Computed values

Within rVV10, SrPbCu2O2S2 (P3m1) is found to have a DOS within ~0.2 eV of E_F of 0.829 states/eV per atom, a Hill-averaged shear modulus G_H of 21.95 GPa, an isotropic Young's modulus in the Voigt–Reuss–Hill (VRH) scheme of 59.41 GPa, a C11 of 103.0 GPa, a C12 of 57.85 GPa and a C13 of 52.13 GPa.
Within HSE06 hybrid DFT, ordered In0.5Al0.5Sb (R3m) is found to have a calculated E_gap of 1.05 eV.
Within PBEsol+DMFT, Mn3Pb intermetallic (P63/mmc) is found to have a largest paramagnetic-state d-shell local moment at long times of 2.158 μ_B and a largest equal-time local magnetic moment of any d shell of 2.773 μ_B.
Within DFT (PBEsol), SrCr2Sb2 (P-3m1) is found to have an incompressibility of 50 GPa.
Within DFT (PBEsol), Al6MoWCo4 intermetallic (I4/mmm) is found to have a net spin moment of 0.00 μB/atom.
Within PET-MAD-S 1.6+D3(BJ) (machine-learned potential), Al1 As1 In4 P4 (R3m) is found to have a C44 of 27.37 GPa, a Poisson's ratio from the Hill-averaged bulk and shear moduli of 0.299, an empirical-model Hv of 4.736 GPa, a longitudinal wave velocity of the polycrystalline aggregate of 4.887 km s⁻¹, a polycrystalline transverse sound velocity of 2.614 km s⁻¹ and a Debye temperature from elastic wave velocities of 298.1 K.
BeCu2SnTe4 (I-42m) was studied in r2SCAN meta-GGA, where its density equals 5.878 g/cc, its avg. NN distance r_NN equals 2.542 Å, its length of lattice vector a equals 5.986 Å, its c equals 12.07 Å and its mean Sn-site bond distance (CN = 4) equals 2.814 Å.
In2 Li1 Sb1 Te2 (I-4m2) was studied in DFT (PBEsol), where its lowest optical-branch frequency at the BZ center (negative for an imaginary mode) equals 36.03 cm⁻¹.
Within r2SCAN meta-GGA, NaSrBi intermetallic (F-43m) is found to have a density of 4.555 g/cc, an avg. NN distance r_NN of 3.357 Å, a length of lattice vector a of 7.753 Å and a mean Bi-site bond distance (CN = 8) of 3.357 Å.
Pb2 S2 Sn1 Te1 (P-3m1) was studied in r2SCAN meta-GGA (remark: doubtful), where its hole effective mass (harmonic mean over directions) equals 0.107 m0.
Within DFT (PBEsol), Ag2 As1 Bi1 Sc4 Se4 (C222) (remark: doubtful) is found to have a m_e* of 1.03 m0.
Al2 La2 S1 Se3 (Cm) was studied in HSE06 hybrid DFT, where its mean shortest distance from Se to any other atom equals 2.491 Å and its mean shortest distance from S to any other atom equals 2.416 Å.
Within PET-OMat-S (machine-learned potential), calcium aluminum silicide (CaAlSi) (P4/nmm) is found to have an average volume per atom of 21.2 Å³ per atom.
As5 Ga4 In2 P1 (Pmm2) (uniaxial [001] strain of -3.6%) was studied in HSE06 hybrid DFT, where its lowest optical-branch frequency at the BZ center (negative for an imaginary mode) equals 53.79 cm⁻¹.
Within rSCAN, cobalt iron silicide (Co2FeSi) (Fm-3m) is found to have a calculated E_gap of 0.00 eV.
europium zinc silicide (EuZnSi) (P63/mmc) was studied in HISS, where its lowest optical-branch frequency at the BZ center (negative for an imaginary mode) equals 75.37 cm⁻¹.
NaAlGeO4 (I-4) was studied in r²SCAN+rVV10, where its ΔE_f equals -2.44 eV per atom.
CuAgIn4 (P4/mmm) (on the lattice of AuAgIn4) was studied in r2SCAN meta-GGA, where its avg. NN distance r_NN equals 2.822 Å and its mean Cu-site bond distance (CN = 8) equals 2.806 Å.
Within DFT-LDA, Be1 Cd1 Se1 Te1 (Pmm2) is found to have a calculated direct gap E_g,dir of 1.006 eV.
Within DFT (PBEsol), CaAuP (Cmcm) is found to have an average volume per atom of 20.2 Å³ per atom. In the lab, CaAuP (P63/mmc) shows a volume of 20.47 Å³/atom (diffraction).
Within DFT (PBEsol), Y3SnSb4 (Pm-3m) is found to have an incompressibility of 62 GPa.
Zn2Sn2As3Sb (C2) (-1.6% biaxial strain in the (001) plane) was studied in SG4, where its strain energy per atom equals 4.230 meV atom⁻¹ and its mean in-plane normal stress in the tension-positive convention equals -1.573 GPa.
Within r2SCAN meta-GGA, C1 Hf2 N3 V2 (Cmmm) is found to have a density of 10.11 g/cc, an avg. NN distance r_NN of 2.108 Å, a length of lattice vector a of 6.195 Å, a b lattice parameter of 8.745 Å, a c of 3.109 Å and a mean Hf-site bond distance (CN = 6) of 2.193 Å.
Cs2NaLuI6 (Fm-3m) was studied in PET-MAD-S 1.6+D3(BJ) (machine-learned potential), where its incompressibility equals 15 GPa.